Calculated properties

Formula & Space group & experiment & Functional & Result \\
\hline
CsGaTe2 & Ama2 & CsGaTe2 (C2/c): volume 38.40 Å³/atom (diffraction) & PET-OMAD-S (machine-learned potential) & volume per atom 44 A^3/atom \\
In$_2$ZnN (indium zinc nitride) & Cmcm, no. 63 & - & LDA & electronic density of states near the Fermi level (within about 0.2 eV) 0.216 states/eV per atom \\